Computed values

| compound | symmetry | case | theory | remark | result | experiment |
|---|---|---|---|---|---|---|
| Ag2Sr2PAs | P-6m2, No. 187 | at 2 GPa | r²SCAN+D4 | - | calculated minimum direct energy gap 0.461 eV | - |
| PtSr2O4 | Cmmm, No. 65 | - | rMS-RPBEl | - | E_f -1.7 eV atom⁻¹ | - |
| Al3AgAs2Te2 | P-4m2, No. 115 | -0.8% biaxial strain in the (100) plane | PBEsol | doubtful | mean electronic dielectric constant ε∞ 9.539; static refractive index n(0) averaged over directions 3.088 | - |
| BiGaK2O4 | P2/m, No. 10 | - | r²SCAN+rVV10 | - | V/N 15 Å³ per atom | - |
| BiIr2Hf2Sb | P-4m2, No. 115 | - | r2SCAN | - | electron band mass 0.08 m₀ | - |
| AlHfZr6 | P-6m2, No. 187 | - | PBEsol | - | K0 101 GPa | - |
| Mg4Na2Cs2SbAs3 | I4mm, No. 107 | - | r²SCAN+rVV10 | - | calculated electronic band gap 1.2 eV | - |
| hexagonal LiO | - | -0.8% biaxial strain in the (10-10) plane | HSE06 | - | calculated minimum direct energy gap 4.276 eV | unstrained LiO (P63/mmc): optical gap = 3.0 eV (powder, 295 K, UV/Vis diffuse reflectance) |
| antiperovskite AlY3C | - | - | PBEsol | doubtful: the k-mesh, or the interpolation on it, may be too coarse | directionally averaged linear coefficient of thermal expansion (CTE) at 300 K 7.128 ppm/°C; Grüneisen parameter at 300 K 1.081 | - |
| Al5N4As | Imm2, No. 44 | - | HISS | - | density of states within about 0.2 eV of the Fermi energy 0.083 states/eV per atom | - |
| Al3In2As2Sb3 | R3m, No. 160 | -4.5% biaxial strain in the (0001) plane | HSE06 | - | lattice parameter a 4.151 Å; c lattice constant 54.50 Å; theoretical density 5.059 g/cm^3; average nearest-neighbour interatomic distance 2.565 Å; shortest In nearest-neighbour distance 2.589 Å; maximum first-shell bond length around indium 2.813 Å | - |
| FeSi | Pm-3m | - | LDA | - | density of states within about 0.2 eV of the Fermi energy 0.356 states/eV per atom; average electron speed at the Fermi level 1.952 10⁵ m/s | - |
| Sn3HfS3Se5 | P3m1, No. 156 | - | rVV10 | - | lattice parameter a 3.828 Å; c lattice constant 24.12 Å; theoretical density 5.564 g/cm^3; average nearest-neighbour interatomic distance 2.691 Å | - |
| Ga2BP3 | P3m1, No. 156 | -1.5% biaxial strain in the (0001) plane | r2SCAN | - | lattice parameter a 3.593 Å; c lattice constant 9.081 Å; theoretical density 3.978 g/cm^3; average nearest-neighbour interatomic distance 2.149 Å; shortest P nearest-neighbour distance 1.961 Å; maximum first-shell bond length around phosphorus 2.346 Å | - |
| Sn3HfS4Se4 | P3m1, No. 156 | - | rVV10 | doubtful: the gap is so narrow that the bands may be inverted | directionally averaged hole effective mass (harmonic mean) 0.704 m₀ | - |
| CdCu2GeSeS3 | P1, No. 1 | - | r2SCAN | - | electron band mass 0.12 m₀ | - |
| CSi3Ge4 | P3m1, No. 156 | - | GFN1-xTB (tight binding) | - | V/N 21 Å³ per atom | - |
| HgZnSi2Bi4 | I-4, No. 82 | - | PBEsol | - | C33 57.09 GPa; C44 22.65 GPa; Poisson's ratio (Hill) 0.329; polycrystalline longitudinal sound velocity 2.964 km s⁻¹; transverse acoustic velocity vT in polycrystalline form 1.498 km s⁻¹; Debye temperature derived from elastic moduli 157.9 K | - |
| GaSb | - | +4.5% shear strain between [110] and [001] | vdW-DF2 | - | strain energy Es 5.208 meV/atom; shear stress σs 1.110 GPa | - |
| B2Al2NAs2P | P1, No. 1 | - | HSE06 | - | calculated electronic band gap 0.7 eV | - |
| Lu2AgAsSe2 | I-4m2, No. 119 | - | optB88-vdW | - | Debye temperature derived from elastic moduli 85.32 K | - |
| Co3Si | Pm-3m, No. 221 | -0.75% biaxial strain in the (111) plane | SevenNet-l3i5 (machine-learned potential) | - | V/N 10 Å³ per atom | - |
| Ag3CsBr4 | Pm-3m, No. 221 | - | r2SCAN | - | directionally averaged hole effective mass (harmonic mean) 0.838 m₀ | - |
| OsSi4P4 | P1, No. 1 | - | PBEsol | - | V/N 17 Å³ per atom | - |